formula, symmetry, system, method, remark, result, measured
Ni3Pd6Te, C2/m, -, r2SCAN, -, shear modulus 40 GPa; Young's modulus 110 GPa, -
AgTiF6, P4/m, -, r²SCAN+rVV10, -, volume 15.6 Å³ per atom, AgTiF6 (P-1): volume = 14.10 Å³/atom (diffraction)
Fe3TcO8, C2, (111) surface, r2SCAN, may be polar, surface energy 0.51 J/m², -
Mn4Tl3As4, I4/mmm, -, r2SCAN, -, magnetisation μ0M in r2SCAN 0.00 T, -
rhombohedral ScNi₄Al₃, "R3̄m, No. 166", -, r2SCAN, -, magnetic moment 0.00 μB per atom, -
hexagonal WMo₂N₆, "P6̄2m, No. 189", -, AFQMC on the volume (with the RPA's size correction), -, volume by AFQMC 9.49 Å³ per atom; correction by AFQMC to the volume 0.2 %; bulk modulus by AFQMC 284 GPa, -
MgCO3·5H2O, P1, -, r²SCAN+rVV10, -, formation energy -1.34 eV per atom, -
rhombohedral InGaSe₂, "R3m, No. 160", (112̄0) surface plane, r²SCAN+rVV10, -, surface energy 0.75 J/m², -
LiAlH4, P2/c, -, r2SCAN, the crystal is unstable, energy to give off H2 0.17 eV per molecule, -
triclinic Sr₃MoTe₅, "P1̄, No. 2", -, r2SCAN, -, density 5.32 g/cm³; energy above competing phases 54 meV/atom; cohesive energy 3.89 eV/atom; states at Fermi level 0.07 per eV per atom, -
monoclinic NiBSb₂, "P2/m, No. 10", -, r²SCAN+rVV10, -, magnetic moment 0.00 μB per atom, -
triclinic Cu₂NiO₃, "P1̄, No. 2", -, r²SCAN+U, -, density 6.35 g/cm³; energy above competing phases 49 meV/atom, -
monoclinic Nb₅Se₈, "C2/m, No. 12", -, r²SCAN+rVV10, -, density 6.72 g/cm³; energy above competing phases 36 meV/atom; cohesive energy 5.26 eV/atom; states at Fermi level 0.28 per eV per atom, -
monoclinic NiIrCl₅, "C2/m, No. 12", -, r²SCAN+U+rVV10, -, theoretical band gap 1.62 eV, -
monoclinic Na₂NiSiO₄, "P2/m, No. 10", -, HSE06, -, theoretical band gap 4.62 eV, -
tetragonal Ba₄Mn₂TiSbO₁₁, "I4₁md, No. 109", -, r2SCAN, -, formation energy -2.70 eV per atom, -
KNbMoO6, Cc, -, r²SCAN+rVV10, -, magnetic moment 0.00 μB per atom, -
AlGeBi, Pm, -, r²SCAN+rVV10, -, volume 25.2 Å³ per atom, -
Cu2P2O7, C2/c, -, r²SCAN+rVV10, -, bulk modulus 75 GPa, -
CaV2S3, R-3c, -, HSE06, -, theoretical least direct gap 3.37 eV, -
orthorhombic Pr₃Ni₄As₄, "Immm, No. 71", "(017) surface plane, no spin", r2SCAN, -, surface energy 0.98 J/m², -
tetragonal Co₆Ni₄Pd₃Cu₁₁, "P4mm, No. 99", -, r2SCAN, -, volume 11.6 Å³ per atom, -
triclinic CuHgF₈, "P1̄, No. 2", -, r2SCAN, -, bulk modulus 19 GPa, -
rhombohedral ZrVO₃, "R3c, No. 161", transition: Néel, "HSE06 fit to orders, Monte Carlo", -, Néel temperature by the fit to orders in HSE06 116 K, -
monoclinic SiAs₂Se₅, "P2₁/m, No. 11", -, r²SCAN+rVV10, -, density 4.62 g/cm³; energy above competing phases 35 meV/atom; cohesive energy 3.30 eV/atom, -
hexagonal ThNi₅, "P6/mmm, No. 191", -, r2SCAN, -, formation energy -0.36 eV per atom, "formation enthalpy = -209 kJ/mol (give or take 0.02, by direct synthesis calorimetry)"
monoclinic Sr₇Cu₄Tc₆O₂₁, "P2/c, No. 13", -, r²SCAN+U, -, formation energy -2.22 eV per atom, -
triclinic Sn₂BiF, "P1, No. 1", -, r²SCAN+rVV10, -, volume 28.2 Å³ per atom, -
tetragonal MgInAlO₄, "P4₁22, No. 91", -, r2SCAN, -, density 5.04 g/cm³; cohesive energy 5.36 eV/atom, -
monoclinic V₂MoO₇, "P2₁, No. 4", -, r²SCAN+U+rVV10, the magnetic order is undecided, magnetic moment 0.15 μB per atom, -
L12 Ni₃Pd, "Pm3̄m, No. 221", -, PBEsol, -, density 10.17 g/cm³; states at Fermi level 1.67 per eV per atom, -
tetragonal TaOs₂, "I4₁/amd, No. 141", compare: mixture, PBEsol against the same mixture relaxed again, -, energy in PBEsol above the mixture of its competing phases 14 meV per atom, -